Crystal & Symmetry & System & Functional & Remark & Result & experiment \\
\hline
hcp Ir & P63/mmc & neutral Ir vacancy, 36-atom cell, from the pure elements & MS2 & doubtful: it includes the strain energy of another functional's geometry & defect formation energy 1.62 eV & Ir (Fm-3m): vacancy formation energy 1.97 eV \\
Sc$_2$InN$_3$(100) surface & C2/m & t$_{film}$ = 4.8 Å & PET-MAD-S 1.6 (machine-learned potential) & - & surface energy 2.57 J/m2 & - \\
MgPbSSe & R3m & - & GGA-PBE & - & bulk modulus 57 GPa & - \\
Al$_2$Cu(001) surface & Immm & t$_{film}$ = 8.3 Å & EAM (force field) & - & surface energy 1.11 J/m2 & - \\
TaNbW2 & P2/m & Zr substituting for Nb, 12.5% Zr & GGA-PBE & - & lattice constant a 2.818 Å; lattice constant b 4.581 Å; lattice constant c 5.367 Å; mean distance from the doped site to its 8 nearest neighbours 2.841 Å; change in volume per atom 0.568 % & - \\
delta-GaSe & P63mc & sheet, 4 layers & GLLB-SC & - & hole mass (harmonic mean over directions) 3.163 m_e & - \\
ordered Ta$_{0.5}$Nb$_{0.5}$N(11$\bar{2}$0) surface & P$\bar{6}$m2 & t$_{film}$ = 5.9 Å & GGA-PBE & - & density of states within about 0.2 eV of the Fermi level 0.623 states/eV per atom & - \\
cobalt antimony sulfide & P2$_1$3 & neutral sulfur interstitial, supercell of 24 atoms & GGA-PBE & - & largest shift of a host atom 1.508 Å & - \\
ScIn$_2$GaO$_6$(11$\bar{2}$0) surface & P$\bar{6}$m2 & t$_{film}$ = 3.4 Å & GGA-PBE & - & surface energy 0.81 J/m2 & - \\
MoPt & - & (100) slab, ~11 Å slab cut parallel to {0001} of the hexagonal parent structure, with Co occupying the outermost Mo sites & GGA-PBE & - & work function 4.84 eV & - \\
willemite-II silicon nitride & - & indium-on-silicon substitution, 8.33% In-doped & GGA-PBE & - & net spin moment of the cell 1 μB; largest spin moment on one atom 0.129 μB & - \\
ordered Cs$_{0.5}$K$_{0.5}$F & P4/mmm & - & r²SCAN & - & volume 23.7 Å³/atom & - \\
cubic BaPtAs(001) surface & - & t$_{film}$ = 6.7 Å & GGA-PBEsol & - & mean distance to the nearest neighbour 2.655 Å; distance between the film's outermost nuclei 5.955 Å; shortest distance between two atoms 2.391 Å & - \\
Ca$_2$AgSi(010) surface & Amm2 & t$_{film}$ = 5.9 Å & GGA-PBE & - & mean distance to the nearest neighbour 2.854 Å; distance between the film's outermost nuclei 3.776 Å; shortest distance between two atoms 2.633 Å & - \\
Ti$_2$NbN$_3$(110) surface & I4/mmm & t$_{film}$ = 4.3 Å & PET-OMAD-S (machine-learned potential) & - & surface energy 1.17 J/m2 & - \\
InAl$_2$AsSb$_2$(11$\bar{2}$0) surface & P3m1 & t$_{film}$ = 8.7 Å & GGA-PBE & - & ionization energy 4.86 eV & - \\
Ti$_2$CN(11$\bar{2}$0) surface & R$\bar{3}$m & t$_{film}$ = 7.5 Å & GGA-PBEsol & - & mean distance to the nearest neighbour 2.042 Å; distance between the film's outermost nuclei 6.064 Å; shortest distance between two atoms 1.981 Å & - \\
In$_2$AlGaP$_4$(010) surface & Cm & t$_{film}$ = 8.1 Å & PBE0@PBE & - & ionization energy 6.18 eV & - \\
GeSi$_2$C$_2$Sn(010) surface & Cm & t$_{film}$ = 6.9 Å & r²SCAN & - & electron affinity 4.54 eV & - \\
Li$_2$VAlO$_4$ & Pmmn & - & r2SCAN+D3(BJ) & - & largest spin moment on one atom 1.448 μB & - \\
Pt$_3$Au & C2/c & - & GGA-PBEsol & - & lattice constant a 9.698 Å; lattice constant b 5.589 Å; lattice constant c 4.838 Å; density 20.99 g/cm³; mean distance to the nearest neighbour 2.766 Å; β of the conventional cell 109.3 ° & - \\
TiIrO4 & Cmmm & (100) surface, 12.8 Å film & vdW-DF-cx & - & work function 5.91 eV & - \\
In$_2$Ga$_2$PAs$_3$ & R3m & neutral indium-site vacancy (next to 3 As and 1 P), supercell of 32 atoms & PBE+D3 & - & computed gap between filled and empty levels 0.000 eV & - \\
In & Cmce & - & GGA-PBEsol & - & volume 27.8 Å³/atom & In (I4/mmm): volume 26.14 Å³/atom (diffraction) \\
Si$_4$CGe$_3$(010) surface & Cm & t$_{film}$ = 3.7 Å & GGA-PBEsol & doubtful: it includes the strain energy of another functional's geometry & surface energy 0.85 J/m2 & - \\
Pd2Zn & Pnma & neutral Pd-on-Zn antisite, 24-atom cell & GGA-PBEsol & doubtful & density of states within about 0.4 eV of the Fermi level 0.487 states/eV per atom & - \\
A15 niobium-germanium & - & arsenic-on-germanium substitution, substitution level 1/8 & r²SCAN & - & lattice constant a 5.142 Å; mean distance from the doped site to its 12 nearest neighbours 2.867 Å; change in volume per atom -0.123 % & - \\
GeSiO4 & C2221 & (110) surface, 15.2 Å film & GGA-PBE & - & surface energy 0.89 J/m2 & - \\
CdMnSe$_2$ & Cm & phosphorus-on-selenium substitution (next to 3 Cd and 1 Mn), substitution level 1/16 & GGA-PBEsol & - & substitution energy 1.56 eV & - \\
TiTaRu$_2$ & P4/mmm & neutral tantalum-site vacancy, 32-atom supercell, elemental reference states & GGA-PBE & - & defect formation energy 1.00 eV & - \\
WSSe & Pm & sheet, 3 layers & PBE+D3(BJ) & - & cleavage energy 0.64 J/m2 & - \\
Mg$_5$CdO$_6$(100) surface & C2/m & t$_{film}$ = 4.6 Å & PBE+D3 & - & computed band gap 0.00 eV & - \\